DFT results

Cu2O (Pn-3m), +1.5% uniaxial strain along [111] / DFT-PBEsol / energy relative to the unstrained structure: 0.025 meV/atom / uniaxial stress (tension positive): 0.096 GPa
beta-CuPd / revPBE (remark: doubtful) / density of states within about 0.2 eV of the Fermi energy: 0.681 states/eV per atom
M'-O4TaY (No. 13), uniaxial strain ε = -2% along [010] / DFT-PBE / V/N: 12.5 Å³ per atom; vs observed: unstrained O4TaY (P2/c): volume = 12.21 Å³/atom (diffraction)
Sb, two-dimensional crystal / DFT-r2SCAN (remark: doubtful: it relaxed to a cell whose proportions differ from the given one's by over 8%) / electron affinity (EA): 3.70 eV
CdHgTe2 (P-4m2), +2% uniaxial strain along [100] / DFT-PBEsol / energy relative to the unstrained structure: 1.495 meV/atom / uniaxial stress (tension positive): 0.750 GPa
AuCu2In2Ni (No. 187) / DFT-PBEsol / density of states within about 0.2 eV of the Fermi energy: 0.330 states/eV per atom
Cl6MnTi, two-dimensional crystal / DFT-r2SCAN / electron affinity (EA): 5.70 eV
rutile O2Ti, +1.5% (100) biaxial strain / rigid-ion Morse (force field) / energy relative to the unstrained structure: 5.879 meV/atom / direction-averaged in-plane stress σ_ip (positive for tension): 5.908 GPa
As5In6P (No. 6) / DFT-r2SCAN (remark: doubtful: the gap is so narrow that the bands may be inverted) / effective mass of electrons: 0.02 m_e
InN6Sc5 (No. 146), at the lattice parameters of InGa5N6 / DFT-PBE / orientationally averaged effective hole mass (harmonic average): 3.936 m_e
Zr3Al3C5 (P63/mmc), -1% biaxial strain in the (0001) plane / DFT-r2SCAN / V/N: 12.0 Å³ per atom
Ge4Ni2PdPt (No. 6), ε = -3% along [001], all other strain components zero / DFT-PBE / average nearest-neighbor distance: 2.424 angstrom / distance from nickel to the closest atom in its first coordination shell: 2.424 angstrom / longest Ni bond length in the first coordination shell: 2.945 angstrom